DFT results

According to revPBE, YRe2SiC [Cmcm] (-1.5% [100] uniaxial strain) has a mean density of states in a window of roughly ±0.2 eV centred on EF of 0.460 states/eV per atom.
At the DFT-PBEsol level, L12 PdCu3 [Pm-3m] (biaxial ε∥ = -4.5%, (001) plane) shows a mean density of states in a window of roughly ±0.2 eV centred on EF of 0.349 states/eV per atom, an avg. Fermi velocity vF of 7.123 10⁵ m/s, a strain-induced change in total energy of 35.01 meV/atom and a half-trace of the in-plane stress tensor (compression negative) of -11.02 GPa.
According to LAK, AuAg [R-3m] has a mean density of states in a window of roughly ±0.2 eV centred on EF of 0.264 states/eV per atom and an avg. Fermi velocity vF of 14.23 10⁵ m/s.
At the DFT (r2SCAN) level, HfMo2CN2 [P3m1] shows a mean density of states in a window of roughly ±0.2 eV centred on EF of 0.485 states/eV per atom.
According to DFT-PBE, PdCoSi2 [P2_1/m] has a mean density of states in a window of roughly ±0.2 eV centred on EF of 0.324 states/eV per atom.
According to DFT-PBEsol, TiCo [P-6m2] has a mean density of states in a window of roughly ±0.2 eV centred on EF of 1.359 states/eV per atom and an avg. Fermi velocity vF of 2.234 10⁵ m/s.
According to DFT-PBEsol, Ge3Sn [P-4m2] (-1% biaxial strain in the (100) plane) has a mean density of states in a window of roughly ±0.2 eV centred on EF of 0.069 states/eV per atom.
At the DFT (r2SCAN) level, AuSbTeSe [R3m] shows a mean density of states in a window of roughly ±0.2 eV centred on EF of 0.311 states/eV per atom.
According to DFT-PBEsol, ordered Ta3Ge0.5Si0.5 [Pm-3] (+2% biaxial strain in (001), no Poisson relaxation) has a mean density of states in a window of roughly ±0.2 eV centred on EF of 1.056 states/eV per atom, a strain-induced change in total energy of 18.83 meV/atom and a half-trace of the in-plane stress tensor (compression negative) of 8.809 GPa.
At the DFT-PBE level, Sr2FeWO6 [Fm-3m] shows a mean density of states in a window of roughly ±0.2 eV centred on EF of 0.189 states/eV per atom, a spin polarization near EF of -100 % and a largest local magnetic moment (spin contribution) of 3.714 μ_B. In the lab, Sr2FeWO6 (P21/c) shows an ordered moment of 3.86 μB (for Fe, 10 K, neutron powder diffraction).
At the DFT-PBE level, LaTiRu2O6 [R3] shows a mean density of states in a window of roughly ±0.2 eV centred on EF of 0.555 states/eV per atom, a spin polarization near EF of -72.28 % and a largest local magnetic moment (spin contribution) of 0.499 μ_B.
At the DFT (r2SCAN) level, Ge2SbGaTe5 [P3m1] (-0.5% biaxial strain in the (0001) plane) shows a mean density of states in a window of roughly ±0.2 eV centred on EF of 0.266 states/eV per atom.
According to PBE+D4, AuAl [R-3m] has a mean density of states in a window of roughly ±0.2 eV centred on EF of 0.358 states/eV per atom and an avg. Fermi velocity vF of 11.15 10⁵ m/s.
At the DFT-PBEsol level, WTi3C4 [R-3m] (biaxial ε∥ = -2%, (0001) plane) shows a mean density of states in a window of roughly ±0.2 eV centred on EF of 0.260 states/eV per atom, a strain-induced change in total energy of 16.00 meV/atom and a half-trace of the in-plane stress tensor (compression negative) of -13.15 GPa.
At the DFT (r2SCAN) level, MgMo4Al [C2/m] shows a mean density of states in a window of roughly ±0.2 eV centred on EF of 0.697 states/eV per atom.
At the DFT-PBE level, CoSnH3 [Cmcm] (+1.5% [001] uniaxial strain) shows a mean density of states in a window of roughly ±0.2 eV centred on EF of 0.404 states/eV per atom.